Calculated properties

- TaV2Pd2 (Fmmm): rev-vdW-DF2 electronic density of states near the Fermi level (within about 0.4 eV) 0.988 states/eV per atom
- Sn2MoSiO6 (R3): r2SCAN electronic density of states near the Fermi level (within about 0.4 eV) 0.284 states/eV per atom, spin polarization near EF 100 %, highest spin moment of any atom 1.714 Bohr magnetons
- Y2Co2SiGe (Imma): r2SCAN electronic density of states near the Fermi level (within about 0.4 eV) 0.729 states/eV per atom, maximum phonon frequency at Γ (simulation cell) 362.9 cm⁻¹
- NbW2Mo9 (Immm), +1.5% biaxial strain in the (010) plane: r2SCAN electronic density of states near the Fermi level (within about 0.4 eV) 0.541 states/eV per atom, mean in-plane stress σ∥ (positive = tensile) 6.364 GPa
- In4AlBi5 (I-4): HSE06 electronic density of states near the Fermi level (within about 0.4 eV) 0.057 states/eV per atom
- CdHgSe2 (P4/mmm): PBEsol+D3(BJ) electronic density of states near the Fermi level (within about 0.4 eV) 0.307 states/eV per atom, maximum phonon frequency at Γ (simulation cell) 180.6 cm⁻¹
- RuPt5Al6 (C2/m): SG4 electronic density of states near the Fermi level (within about 0.4 eV) 0.346 states/eV per atom
- Mg4Mn4Si3Ge (I4mm): SCAN (remark: not the ground state) electronic density of states near the Fermi level (within about 0.4 eV) 0.513 states/eV per atom, spin polarization near EF -21.06 %, highest spin moment of any atom 2.652 Bohr magnetons
- molybdenum diarsenide (MoAs2) (Pa-3): HSE06 electronic density of states near the Fermi level (within about 0.4 eV) 0.520 states/eV per atom, spin polarization near EF 36.49 %, highest spin moment of any atom 2.341 Bohr magnetons
- CaAg3Ga2 (Cmmm): PBEsol electronic density of states near the Fermi level (within about 0.4 eV) 0.358 states/eV per atom
- Co2CdGe2 (C2/m): HISS electronic density of states near the Fermi level (within about 0.4 eV) 0.424 states/eV per atom
- pyrochlore Lu2V2O7, at 12 GPa: PBEsol electronic density of states near the Fermi level (within about 0.4 eV) 0.469 states/eV per atom, spin polarization near EF 97.07 %, highest spin moment of any atom 0.843 Bohr magnetons; vs expt.: Lu2V2O7 (Fd-3m) at ambient pressure: ordered moment 0.97 μB (powder, for V, 5 K, SQUID saturation moment per V)
- titanium(II) telluride (TiTe) (Pnma): PBEsol electronic density of states near the Fermi level (within about 0.4 eV) 0.736 states/eV per atom
- HfTi5Mo2Ga4 (C2/m), +2.4% biaxial strain in the (001) plane: PBEsol electronic density of states near the Fermi level (within about 0.4 eV) 0.636 states/eV per atom, energy relative to the unstrained structure 14.34 meV/atom, mean in-plane stress σ∥ (positive = tensile) 5.793 GPa
- Ti2NiAl8 (P4/mmm): LDA electronic density of states near the Fermi level (within about 0.4 eV) 0.481 states/eV per atom
- Re4S3Se5 (P3m1): rev-vdW-DF2 (remark: doubtful: it relaxed to a cell whose proportions differ from the given one's by over 8%) electronic density of states near the Fermi level (within about 0.4 eV) 0.769 states/eV per atom
- BeCu2GeTe4 (I-42m): r2SCAN electronic density of states near the Fermi level (within about 0.4 eV) 0.185 states/eV per atom
- L10 MnPd, +3% uniaxial strain along [001], other dimensions held: PBEsol electronic density of states near the Fermi level (within about 0.4 eV) 0.570 states/eV per atom, maximum phonon frequency at Γ (simulation cell) 203.4 cm⁻¹, highest spin moment of any atom 3.769 Bohr magnetons, energy relative to the unstrained structure 8.935 meV/atom, uniaxial stress (tension positive) 6.551 GPa; vs expt.: unstrained MnPd (CuAuI type, P4/mmm): ordered moment 4.4 μB (for Mn, 298 K, neutron diffraction)
- CoSi2 (I4/mcm), on the lattice of CoGe2: r2SCAN electronic density of states near the Fermi level (within about 0.4 eV) 0.402 states/eV per atom, maximum phonon frequency at Γ (simulation cell) 322.3 cm⁻¹
- LuWO4 (P2/c), +2.4% biaxial strain in the (010) plane: LDA electronic density of states near the Fermi level (within about 0.4 eV) 0.500 states/eV per atom
- Sc3Zr3Ru3Cu2Pt (Imm2): r2SCAN electronic density of states near the Fermi level (within about 0.4 eV) 0.607 states/eV per atom, modulus of rigidity (Hill average) 45.91 GPa, polycrystalline Young's modulus (Hill) 125.0 GPa, maximum phonon frequency at Γ (simulation cell) 268.5 cm⁻¹, ΔH_mix relative to ScZrRuPt (F-43m) and ScZrRuCu (F-43m) -5.934 meV/atom, VRH Poisson's ratio 0.361
- VPd2Zn (Fmmm): PBEsol electronic density of states near the Fermi level (within about 0.4 eV) 0.859 states/eV per atom, modulus of rigidity (Hill average) 69.86 GPa, polycrystalline Young's modulus (Hill) 185.4 GPa, highest spin moment of any atom 1.532 Bohr magnetons, VRH Poisson's ratio 0.327, polycrystalline longitudinal sound velocity 5.256 km/s
- η-Mn3N2 (I4/mmm), +3% biaxial strain in the (001) plane, other dimensions held: HSE06 electronic density of states near the Fermi level (within about 0.4 eV) 0.147 states/eV per atom, maximum phonon frequency at Γ (simulation cell) 651.5 cm⁻¹, highest spin moment of any atom 3.992 Bohr magnetons, energy relative to the unstrained structure 18.81 meV/atom, mean in-plane stress σ∥ (positive = tensile) 7.933 GPa; vs expt.: unstrained Mn3N2 (I4/mmm): ordered moment 3.4 μB (for Mn, 11 K, neutron powder diffraction)
- Ir4Sb3AsTe4 (Cm): r2SCAN electronic density of states near the Fermi level (within about 0.4 eV) 0.058 states/eV per atom, modulus of rigidity (Hill average) 78.23 GPa, polycrystalline Young's modulus (Hill) 195.5 GPa, maximum phonon frequency at Γ (simulation cell) 236.2 cm⁻¹, ΔH_mix relative to IrAsTe (Pmn21) and IrSbTe (Pmn21) 15.60 meV/atom, VRH Poisson's ratio 0.250